First-principles data

r²SCAN+SOC predicts that the point defect Ba_{La} (8-fold site) in La₄CuO₇ (space group No. 12) (1-in-12 replacement) (remark: doubtful: it includes the strain energy of another functional's geometry) has a ΔE_sub of 3.38 eV.
vdW-DF3-opt2 predicts that the point defect Nᵢ⁰ in TaWCr₂ (space group No. 123) (32 atoms/cell) has an electronic density of states near the Fermi level (within about 0.4 eV) of 0.654 states/eV per atom.
PBEsol predicts that the point defect V_{Mg}⁰ in Mg₂Pd₅Au₅ (space group No. 12) (36 atoms/cell) has an electronic density of states near the Fermi level (within about 0.4 eV) of 0.469 states/eV per atom.
PET-OMat-S (machine-learned potential) predicts that the point defect Sb_{Cr} in chromium (space group No. 229) (1-in-32 replacement) has a ΔE_sub of 1.47 eV.
HSE06 predicts that the point defect Oᵢ⁰ in Mg₆MnO₈ (space group No. 225) (30 atoms/cell) has a calculated largest gap near E_F of 3.312 eV, a calculated energy gap between occupied and unoccupied states of 3.312 eV, a M_tot per cell of 6 μ_B and a largest atomic spin magnetic moment of 2.724 μ_B.
LDA gives the point defect In_{Al} in Ca₂PdAl₃ (space group No. 166) (1-in-12 replacement) an electronic density of states near the Fermi level (within about 0.4 eV) of 0.493 states/eV per atom.
PBEsol predicts that the (110) surface of Ca₄Al₂N (space group No. 141) (8.5 Å thick film) has a work function of 2.79 eV.
In experiments on undoped YInO3 (P63cm), the band gap is 3.8 eV (powder, diffuse reflectance edge). v2-sregTM predicts that the point defect S_{O} (site 3 of 4) in h-yttrium indium oxide (1-in-18 replacement) has a calculated largest gap near E_F of 1.987 eV and a calculated energy gap between occupied and unoccupied states of 1.987 eV.
PET-OMat-S (machine-learned potential) gives Mg₃Zn₂In (space group No. 123) a ΔH_f of -0.08 eV per atom.
r²SCAN+rVV10 gives a neutral Mo interstitial in WMo3S6Te2 (space group P-6m2) (36-atom cell, from the pure elements) (remark: doubtful: the cells may differ in a second way, such as a distortion that only some of them made, so their differences needn't come from the stated change) a defect formation enthalpy ΔH_f of 2.71 eV.
HSE06 gives the (10-10) surface of MoPd₂Au₂ (space group No. 164) (4.8 Å thick film) an electronic density of states near the Fermi level (within about 0.2 eV) of 0.334 states/eV per atom.
WC gives the (110) surface of Pb₃SSeTe (space group No. 11) (7.7 Å thick film) (remark: doubtful: it includes the strain energy of another functional's geometry) an E_surf of 0.32 J m⁻².
vdW-DF3-opt1 predicts that SbH₄I (space group No. 129) has a ΔH_f of 0.07 eV per atom.
HSE06 predicts that the (110) surface of Hg₂SSe (space group No. 122) (8.5 Å thick film) has an electron affinity of 4.54 eV.
HSE06 gives PdSiGe₂P₂ (space group No. 1) a ΔH_f of -0.25 eV per atom.
r2SCAN predicts that the (100) surface of CaNi₂In₂ (space group No. 139) (4.3 Å thick film) has a work function of 3.55 eV.
TASK gives the point defect Y_{Th} in ThFeH₆ (space group No. 166) (1-in-4 replacement) a M_tot per cell of 1.006 μ_B and a largest atomic spin magnetic moment of 0.465 μ_B.
HSE06 gives the (010) surface of Ni2InTe (space group Pbcm) (10.2 Å film) a calculated band gap of 0.00 eV.
LDA predicts that the point defect Si_{P} (next to 1 B) in GaBPSb (space group No. 8) (1-in-6 replacement) has an electronic density of states near the Fermi level (within about 0.4 eV) of 0.120 states/eV per atom.
vdW-DF2 gives the (100) surface of In₄GaP₅ (space group No. 119) (8.2 Å thick film) (remark: doubtful: it includes the strain energy of another functional's geometry) an E_surf of 0.62 J m⁻².
r2SCAN gives the (101) surface of IrCo₄Al₅ (space group No. 123) (11.2 Å thick film) a largest atomic spin magnetic moment of 1.866 μ_B, an electronic density of states near the Fermi level (within about 0.2 eV) of 0.335 states/eV per atom and a near-E_F spin polarization of 22.35 %.
r2SCAN predicts that the (11-20) surface of Cr2SbTe6 (space group P-31m) (10.5 Å film) (remark: not the ground state) has an electronic density of states near the Fermi level (within about 0.2 eV) of 0.532 states/eV per atom, a near-E_F spin polarization of 24.96 % and a largest atomic spin magnetic moment of 3.116 μ_B.
r2SCAN predicts that the point defect Ta_{V}⁰ in VTaO₄ (space group No. 12) (36 atoms/cell) has a M_tot per cell of 12 μ_B and a largest atomic spin magnetic moment of 1.887 μ_B.
r2SCAN predicts that CoPtZn2 (space group Fm-3m) has an a-axis lattice constant of 5.898 Å, a crystal density of 12.45 g/cc, a mean NN distance of 2.554 Å and a shortest interatomic distance of 2.554 Å.